Computed values

With N12, we obtain for the Bi(Po) defect (6-fold site) in tetragonal RaPo3 (space group No. 127) (1 in 24) (remark: doubtful: it includes the strain energy of another functional's geometry) a substitution energy of 0.81 eV.
With PBEsol+DMFT, we obtain for In substituting for Ru in Ru2Al3 (space group I4/mmm) (1 in 10) a largest lasting moment of a d shell in the paramagnet of 0.075 μB and a largest instantaneous moment of a d shell of 1.384 μB.
With DFT-HSE06, we obtain for the V(Ni)^{0} defect in rhombohedral NiSr4O6 (space group No. 167) (44-atom cell) a calculated widest gap near the Fermi level of 1.558 eV, a calculated gap between filled and empty levels of 0.470 eV, a net spin moment of the cell of 4 μB and a largest spin moment on one atom of 0.608 μB.
Calculations on the Ta(Nb) defect in tetragonal NiNb4As (space group No. 124) (1 in 16) with r2SCAN+rVV10 yield a substitution energy of 0.03 eV.
With AM05, we obtain for Au substituting for Rh (site 1 of 4) in Rh8Pt3 (space group C2/m) (1 in 24) (remark: doubtful: it includes the strain energy of another functional's geometry) a substitution energy of 0.64 eV.
Calculations on a neutral Cu interstitial in La2PoH4 (space group R-3m) (49-atom cell, from the pure elements) with PET-MAD-S 1.6 (machine-learned potential) yield a defect formation energy of 1.05 eV.
Calculations on CrB-type YGe (space group Cmcm) with r2SCAN+D3(BJ) yield a density of states within about 0.2 eV of the Fermi level of 0.446 states/eV per atom and a mean Fermi velocity of 5.184 10⁵ m/s.
With PBEsol+DMFT, we obtain for the (1 0 0) tetragonal NiRhP surface (space group No. 129) (3.5 Å film) a largest lasting moment of a d shell in the paramagnet of 0.051 μB, a largest instantaneous moment of a d shell of 1.180 μB and a mass enhancement of the quasiparticles of 1.220.
With DFT-HSE06, we obtain for the (10-10) surface of Pb4Cd2Se5Te (space group P-3m1) (11.0 Å film) a calculated smallest direct gap of 1.401 eV.
Calculations on the (0 1 0) rhombohedral ordered AlAs0.5Sb0.5 surface (space group No. 166) (3.8 Å film) with DFT-r2SCAN yield an electron affinity of 4.64 eV.
With DSH, we obtain for orthorhombic AlGaNiO4 (space group No. 74) (remark: not the ground state) a calculated widest gap near the Fermi level of 5.169 eV, a calculated gap between filled and empty levels of 5.169 eV and a largest spin moment on one atom of 1.785 μB.
With sX-LDA, we obtain for the (1 1 0) α-MgLiN surface (space group No. 216) (7.0 Å film) a calculated band gap of 1.86 eV. As measured, bulk MgLiN (alloy, Fm-3m) has a band gap of 3.3 eV.
Calculations on rhombohedral Cd4MgSe2Te3 (space group No. 160) with SCAN yield a hole mass (harmonic mean over directions) of 0.275 m_e.
With PBEsol+DMFT, we obtain for tetragonal ZnCu6Ni (space group No. 123) a calculated band gap of 0.00 eV.
Calculations on orthorhombic Cu4YLaSi4 (space group No. 65) with MACE-MPA-0 (machine-learned potential) yield a bulk modulus of 107 GPa.
Calculations on the (11-20) surface of RbKCd2As2 (space group P-3m1) (6.8 Å film) with DFT-HSE06 yield an ionization potential of 4.19 eV.
Calculations on a neutral S vacancy (next to 2 Mo and 1 Ti) in Ti2WMoS8 (space group Pmm2) (24-atom cell, from the pure elements) with HSE06+D3(BJ) (remark: doubtful: it includes the strain energy of another functional's geometry) yield a defect formation energy of 2.72 eV.
Calculations on the F(i)^{0} defect in monoclinic SnTiHfS6 (space group No. 8) (27-atom cell) with HSE06+D3(BJ) (remark: doubtful: the run may have ended in a false, metastable or unconverged electronic or spin state) yield a calculated widest gap near the Fermi level of 1.125 eV and a calculated gap between filled and empty levels of 0.000 eV.
Calculations on tetragonal Ag5Au3 (space group No. 119) with SevenNet-0 (machine-learned potential) yield a lowest optical phonon at the zone centre (negative if imaginary) of 47.38 cm⁻¹.
With DFT-HSE06, we obtain for the W(Ti) defect (6-fold site) in cubic CoTi2 (space group No. 227) (1 in 16) (remark: doubtful: the average over energy may be far from the value at the Fermi level itself, and can even change the other way) a density of states within about 0.4 eV of the Fermi level of 0.679 states/eV per atom.
Calculations on In3Al2P3Sb2 (space group Cm) with DFT-r2SCAN yield a lattice constant a of 7.334 Å, a lattice constant b of 4.246 Å, a lattice constant c of 17.56 Å, a density of 4.507 g/cm³, a mean distance to the nearest neighbour of 2.537 Å and a mean distance from In to its 4 nearest neighbours of 2.635 Å.
With DFT-PBEsol, we obtain for the Co(Sn) defect in chalcopyrite SnZnAs2 (1 in 10) a lattice constant a of 5.787 Å, a lattice constant c of 11.65 Å, a mean distance from the doped site to its 4 nearest neighbours of 2.261 Å and a change in volume per atom of -2.708 %.
With DFT-PBEsol, we obtain for tetragonal Cu2Ag5 (space group No. 139) a volume of 15.1 Å³ per atom.
With DFT-r2SCAN, we obtain for the Cl(C) defect in MAX-phase GaMo2C (1 in 8) a substitution energy of 2.77 eV.